First-principles data

* Cs2AgBiBr6 double perovskite: HSE lattice constant a 11.41 angstrom, density 4.749 g/cc, average distance from each atom to its closest neighbor 3.088 angstrom, minimum first-shell coordination distance d_min of Ag 2.853 angstrom, longest Ag bond length in the first coordination shell 2.853 angstrom [expt.: a = 11.27 Å (cubic double perovskite, single crystal, single-crystal X-ray diffraction)]
* Ba3FeBi2O9 (space group P-3m1, #164): r²SCAN lattice constant a 5.943 angstrom, cell length c 7.306 angstrom, density 7.653 g/cc, average distance from each atom to its closest neighbor 2.249 angstrom, minimum first-shell coordination distance d_min of Fe 2.015 angstrom, longest Fe bond length in the first coordination shell 2.015 angstrom
* Ni2SnSb (space group P-6m2, #187): r²SCAN lattice constant a 3.938 angstrom, cell length c 5.061 angstrom, density 8.742 g/cc, average distance from each atom to its closest neighbor 2.552 angstrom, minimum first-shell coordination distance d_min of Sn 2.609 angstrom, longest Sn bond length in the first coordination shell 2.609 angstrom
* FrK4Br5 (space group Immm, #71), +3.6% strain applied along the [010] axis: r²SCAN lattice constant a 4.739 angstrom, b-axis length 7.145 angstrom, cell length c 24.05 angstrom, density 3.177 g/cc, average distance from each atom to its closest neighbor 3.315 angstrom, minimum first-shell coordination distance d_min of Fr 3.572 angstrom
* Ga5Al3TeSe7 (space group P3m1, #156), (0001) plane strained biaxially by -0.75%: r2SCAN+D3(BJ) lattice constant a 3.763 angstrom, cell length c 32.76 angstrom, density 4.587 g/cc, average distance from each atom to its closest neighbor 2.456 angstrom, minimum first-shell coordination distance d_min of Se 2.446 angstrom, longest Se bond length in the first coordination shell 2.459 angstrom
* Hg2Zn3S2Te3 (space group R3m, #160): r²SCAN lattice constant a 4.259 angstrom, cell length c 52.46 angstrom, density 6.313 g/cc, average distance from each atom to its closest neighbor 2.531 angstrom
* GeSiCSn (space group Cc, #9), at 5 GPa: HSE lattice constant a 7.393 angstrom, b-axis length 7.394 angstrom, cell length c 6.071 angstrom, density 5.644 g/cc, average distance from each atom to its closest neighbor 2.087 angstrom, minimum first-shell coordination distance d_min of Si 1.897 angstrom
* Ta2V3Ni (space group R-3m): r²SCAN lattice constant a 4.902 angstrom, cell length c 12.41 angstrom, density 11.06 g/cc, average distance from each atom to its closest neighbor 2.600 angstrom
* CaZnGe (space group P6_3/mmc, #194): GGA-PBEsol lattice constant a 4.247 angstrom, cell length c 8.054 angstrom, density 4.701 g/cc, average distance from each atom to its closest neighbor 2.692 angstrom
* Sr2IrNiO6 (space group I4/m): GGA-PBEsol lattice constant a 5.467 angstrom, cell length c 7.908 angstrom, density 7.336 g/cc, average distance from each atom to its closest neighbor 2.063 angstrom
* YInO3 (space group Pnma, #62), (001) plane strained biaxially by +1.5%: HSE lattice constant a 5.867 angstrom, b-axis length 8.268 angstrom, cell length c 5.397 angstrom, density 6.386 g/cc, average distance from each atom to its closest neighbor 2.161 angstrom, minimum first-shell coordination distance d_min of In 2.124 angstrom
* RhPdCuAl (space group F-43m, #216), (111) plane strained biaxially by +2%: r²SCAN lattice constant a 6.010 angstrom, density 9.179 g/cc, average distance from each atom to its closest neighbor 2.541 angstrom, minimum first-shell coordination distance d_min of Cu 2.553 angstrom, longest Cu bond length in the first coordination shell 2.619 angstrom, (111) out-of-plane strain -1.299 %
* Pb4CoCuAg2N2 (space group I4/mmm): r²SCAN (remark: doubtful: two programs disagree under PBEsol) lattice constant a 7.634 angstrom, cell length c 6.915 angstrom, avg. NN distance at the Pb site (2 neighbors) 2.699 angstrom
* In3GaAlP5 (space group Imm2, #44): r²SCAN lattice constant a 4.042 angstrom, b-axis length 4.042 angstrom, cell length c 28.75 angstrom, density 4.215 g/cc, average distance from each atom to its closest neighbor 2.452 angstrom
* Ba3Sr3S2Se4 (space group C2, #5): r²SCAN lattice constant a 7.823 angstrom, b-axis length 13.57 angstrom, cell length c 7.820 angstrom, density 4.478 g/cc, average distance from each atom to its closest neighbor 3.139 angstrom, lattice angle β of the conventional cell 109.5 degrees
* ZnSnBi2 (space group I-42d, #122), +0.75% strain applied along the [001] axis: r²SCAN lattice constant a 6.487 angstrom, cell length c 13.22 angstrom, density 7.187 g/cc, average distance from each atom to its closest neighbor 2.779 angstrom, minimum first-shell coordination distance d_min of Zn 2.728 angstrom, longest Zn bond length in the first coordination shell 2.728 angstrom
* Ge2Si5C (space group Pmm2, #25): GGA-PBEsol lattice constant a 3.698 angstrom, b-axis length 7.413 angstrom, cell length c 5.219 angstrom, density 3.455 g/cc, average distance from each atom to its closest neighbor 2.155 angstrom
* KNaCu2Se2 (space group P-3m1, #164), (0001) plane strained biaxially by -1%: HSE lattice constant a 4.128 angstrom, cell length c 8.983 angstrom, density 4.349 g/cc, average distance from each atom to its closest neighbor 2.675 angstrom, minimum first-shell coordination distance d_min of Na 3.112 angstrom, longest Na bond length in the first coordination shell 3.149 angstrom
* La2FeZnO6 (space group R-3, #148), at 5 GPa: GGA-PBEsol lattice constant a 5.455 angstrom, cell length c 12.95 angstrom, density 7.394 g/cc, average distance from each atom to its closest neighbor 1.983 angstrom, minimum first-shell coordination distance d_min of La 2.399 angstrom, longest La bond length in the first coordination shell 2.720 angstrom
* CdAl4As4Se (space group R3m, #160): r²SCAN lattice constant a 4.050 angstrom, cell length c 50.36 angstrom, density 4.171 g/cc, average distance from each atom to its closest neighbor 2.465 angstrom
* Cd2HgZnSe3S (space group Pmm2, #25), (001) plane strained biaxially by +1.2%: HSE lattice constant a 4.244 angstrom, b-axis length 8.584 angstrom, cell length c 5.881 angstrom, density 5.888 g/cc, average distance from each atom to its closest neighbor 2.535 angstrom, minimum first-shell coordination distance d_min of Hg 2.660 angstrom
* InBN2 (space group P-4m2), +1.5% biaxial strain in the (110) plane: r²SCAN lattice constant a 2.934 angstrom, cell length c 4.730 angstrom, density 6.270 g/cc, average distance from each atom to its closest neighbor 1.793 angstrom, minimum first-shell coordination distance d_min of In 2.129 angstrom, longest In bond length in the first coordination shell 2.129 angstrom
* PbCd2S3 (space group Imm2, #44): r²SCAN lattice constant a 4.224 angstrom, b-axis length 13.29 angstrom, cell length c 6.069 angstrom, density 5.148 g/cc, average distance from each atom to its closest neighbor 2.587 angstrom, avg. distance from S to its 3 NNs 2.579 angstrom
* hexagonal VB2: r²SCAN lattice constant a 2.985 angstrom, cell length c 3.013 angstrom, density 5.181 g/cc, average distance from each atom to its closest neighbor 1.912 angstrom, avg. distance from V to its 12 NNs 2.289 angstrom [expt.: a = 2.998, c = 3.056 Å (C32, V-rich), density = 5.1 g/cm³ (AlB2 type, X-ray density)]